DFT results

At the DFT-PBEsol level, hexagonal-diamond Ge shows a density of 5.291 g/cm³, a mean distance to the nearest neighbour of 2.452 Å, a lattice constant a of 3.999 Å, a lattice constant c of 6.584 Å and a mean distance from the Ge site to its 4 nearest neighbours of 2.455 Å. Experimentally, Ge (Fd-3m) has a density of 5.3 g/cm³ (grey-white form). Experimentally, Ge (P63/mmc) has a = 3.986, c = 6.577 Å (nanostructure, synchrotron X-ray diffraction). At the DFT-PBEsol level, BaSr₂Sn₃O₉ (space group P4/mmm, tetragonal) shows a density of 6.603 g/cm³, a mean distance to the nearest neighbour of 2.205 Å, a lattice constant a of 4.084 Å, a lattice constant c of 12.25 Å and a mean distance from the Sn site to its 6 nearest neighbours of 2.042 Å. At the DFT-PBEsol level, Ba₃Y₂O₆ (space group I4/mmm, tetragonal) shows a density of 5.689 g/cm³, a mean distance to the nearest neighbour of 2.275 Å, a lattice constant a of 4.342 Å and a mean distance from the Y site to its 5 nearest neighbours of 2.188 Å. At the DFT-PBE level, InBiO2 (space group P4mm) shows a density of 7.661 g/cm³, a mean distance to the nearest neighbour of 2.281 Å, a lattice constant a of 3.918 Å, a lattice constant c of 5.025 Å and a mean distance from the In site to its 4 nearest neighbours of 2.334 Å. According to DFT-PBEsol, hcp Co has a density of 9.472 g/cm³, a mean distance to the nearest neighbour of 2.435 Å, a lattice constant a of 2.454 Å, a lattice constant c of 3.961 Å and a mean distance from the Co site to its 12 nearest neighbours of 2.445 Å. Experimentally, Co (P63/mmc) has a density of 8.9 g/cm³ (α, hexagonal) and a = 2.507 Å (hcp, bulk). According to DFT-PBE, ZnAl₂ (space group I4/mcm, tetragonal) has a density of 3.973 g/cm³, a mean distance to the nearest neighbour of 2.631 Å, a lattice constant a of 6.295 Å, a lattice constant c of 5.035 Å and a mean distance from the Al site to its 15 nearest neighbours of 3.054 Å. At the DFT-PBE level, B20 CoSi ((001)-plane biaxial strain: +1.5%) shows a density of 6.529 g/cm³, a mean distance to the nearest neighbour of 2.319 Å, a shortest distance from Co to its first shell of neighbours of 2.319 Å, a longest distance from Co to its first shell of neighbours of 2.753 Å and a strain normal to the (001) plane of -1.113 %. Measurements on unstrained CoSi (P213) find a density of 6.56 g/cm³ (300 K). At the DFT-PBEsol level, VFe₂ (space group P3̄m1, trigonal) shows a density of 8.161 g/cm³, a mean distance to the nearest neighbour of 2.430 Å, a lattice constant a of 2.487 Å, a lattice constant c of 6.178 Å and a mean distance from the Fe site to its 12 nearest neighbours of 2.485 Å. At the DFT-PBE level, Li₂VS₂ (space group P4̄m2, tetragonal) shows a density of 2.308 g/cm³, a mean distance to the nearest neighbour of 2.428 Å, a lattice constant a of 4.041 Å, a lattice constant c of 5.680 Å and a mean distance from the S site to its 6 nearest neighbours of 2.448 Å. At the DFT-PBEsol level, Sm₂O₃ (space group P3̄m1, trigonal) shows a density of 8.260 g/cm³, a mean distance to the nearest neighbour of 2.319 Å, a lattice constant a of 3.748 Å, a lattice constant c of 5.764 Å and a mean distance from the Sm site to its 7 nearest neighbours of 2.404 Å. In experiments on it, a = 3.778, c = 5.94 Å (A-type, Zr-stabilised, not pure Sm2O3). In experiments on Sm2O3 (phase not stated), the density is 7620 kg/m³, or 7.62 g/cm³. At the DFT-PBE level, ordered NiIn₀.₅Al₀.₅ (space group P4/mmm, tetragonal) shows a density of 7.691 g/cm³, a mean distance to the nearest neighbour of 2.629 Å, a lattice constant a of 4.277 Å, a lattice constant c of 3.059 Å and a mean distance from the In site to its 8 nearest neighbours of 2.629 Å. At the DFT-PBE level, ordered Ba₀.₅Sr₀.₅Hf₀.₅Ti₀.₅O₃ (space group F4̄3m, cubic) ((110)-plane biaxial strain: +3.6%) shows a density of 6.388 g/cm³, a mean distance to the nearest neighbour of 2.134 Å, a shortest distance from O to its first shell of neighbours of 1.893 Å, a longest distance from O to its first shell of neighbours of 2.311 Å and a strain normal to the (110) plane of -2.235 %. According to DFT-PBEsol, Mn2Sb (space group P4/nmm) (spins alternating (100) planes) has a density of 8.618 g/cm³ and a mean distance to the nearest neighbour of 2.484 Å. Measurements on Mn2Sb (tetragonal, P4/nmm) find a density of 7 g/cm³ (298 K). At the DFT-r2SCAN level, Pb₃ZrNb₂O₉ (space group Cmmm, orthorhombic) shows a density of 8.421 g/cm³, a mean distance to the nearest neighbour of 2.197 Å, a lattice constant a of 5.806 Å, a lattice constant b of 17.31 Å, a lattice constant c of 4.092 Å and a mean distance from the Nb site to its 6 nearest neighbours of 2.029 Å. According to DFT-PBEsol, AgAuSe (space group Fddd, orthorhombic) has a density of 9.680 g/cm³, a mean distance to the nearest neighbour of 2.544 Å, a lattice constant a of 8.884 Å, a lattice constant b of 10.35 Å, a lattice constant c of 11.46 Å and a mean distance from the Se site to its 6 nearest neighbours of 2.648 Å. At the DFT-PBEsol level, MgSeO₄ (space group Cmcm, orthorhombic) shows a density of 3.792 g/cm³, a mean distance to the nearest neighbour of 1.713 Å, a lattice constant a of 5.439 Å, a lattice constant b of 8.223 Å, a lattice constant c of 6.550 Å and a mean distance from the Mg site to its 6 nearest neighbours of 2.106 Å.